[r²SCAN+D3(BJ)-ATM] cesium oxide in Pnnm: volume = 32.1 Å³/atom; vs measured: Cs2O (R-3m): volume 33.10 Å³/atom (diffraction)
[vdW-DF-C09] Al3InBP5 in Cm: volume = 19.6 Å³/atom
[LDA+U] SnPbZrTiO6 in Pmm2: volume = 13.1 Å³/atom
[PBE] Zn2As3I in C2/c: volume = 24.3 Å³/atom
[PBEsol] 1T-Li2MnO2: volume = 9.1 Å³/atom; vs measured: volume 9.38 Å³/atom (diffraction)
[PET-OMat-S (machine-learned potential)] NiTeSe in P3m1: volume = 20.4 Å³/atom
[PBE] Pd3Zn in P63/mmc: volume = 15.0 Å³/atom
[PBEsol] gamma-silver iodide: volume = 33.8 Å³/atom; vs measured: volume 34.31 Å³/atom (diffraction)
[PBEsol] In2GaAs2Sb in P3m1: volume = 28.4 Å³/atom
[PBEsol] corundum-type indium oxide in R-3c: volume = 12.7 Å³/atom; vs measured: volume 12.61 Å³/atom (diffraction)
[PET-OMAD-S (machine-learned potential)] Tl2Ga2SeTe3 in Pma2: volume = 28.5 Å³/atom
[MACE-MPA-0+D3(BJ) (machine-learned potential)] ordered Na2Se0.5S0.5 in P4/mmm: volume = 23.9 Å³/atom
[PBE] orthorhombic PdSn: volume = 20.0 Å³/atom; vs measured: volume 18.74 Å³/atom (diffraction)
[MACE-MPA-0 (machine-learned potential)] NiAs-type chromium monotelluride: volume = 23.3 Å³/atom; vs measured: volume 21.31 Å³/atom (diffraction)
[PW91] SrCaScVO6 in I-4: volume = 12.1 Å³/atom
[PBEsol] IrGa3 in P42/mnm: volume = 17.4 Å³/atom
[PBE] Nb2TiMoS8 in Pm: volume = 19.2 Å³/atom
[MACE-MPA-0 (machine-learned potential)] alpha-cristobalite-like carbon dioxide: volume = 8.0 Å³/atom; vs measured: CO2 (Pa-3): volume 14.82 Å³/atom (150 K, diffraction)
[PBEsol] ordered Ge0.2Si0.8 in C2: volume = 20.5 Å³/atom
[MACE-MPA-0 (machine-learned potential)] ordered Mg0.6Zn0.4O in Immm: volume = 9.9 Å³/atom
[MACE-MPA-0 (machine-learned potential)] PbSbO2Br in I4mm: volume = 20.7 Å³/atom
[PBE+U] La2NiO4 in Fmmm (remark: doubtful: the cell isn't fully relaxed): volume = 14.6 Å³/atom; vs measured: La2NiO4 (Cmce): volume 13.46 Å³/atom (diffraction)
[PET-OMat-S+D3(BJ) (machine-learned potential)] InGaSe2 in C2/m: volume = 25.2 Å³/atom
[PBEsol] Fe2CoPt in Cmcm: volume = 12.2 Å³/atom
[PBEsol] sodium azide in C2/m: volume = 14.5 Å³/atom
[MACE-MPA-0 (machine-learned potential)] Ba2ZnN2 in I4/mmm: volume = 22.9 Å³/atom; vs measured: volume 22.51 Å³/atom (diffraction)
[PBE] InGa2Al3P6 in Cm: volume = 21.7 Å³/atom
[PET-OMAD-S (machine-learned potential)] Ba2ScTaS6 in R-3: volume = 23.2 Å³/atom
[PBE] Ba4Zn2Bi3Sb in Cm: volume = 38.3 Å³/atom
[PBE+D3(BJ)] MgGeO2 in P21/m: volume = 13.8 Å³/atom
[PET-OMat-S (machine-learned potential)] GaAlAs2 in C2: volume = 23.7 Å³/atom
[PBEsol] Ga2AsCl in Pmn21: volume = 26.0 Å³/atom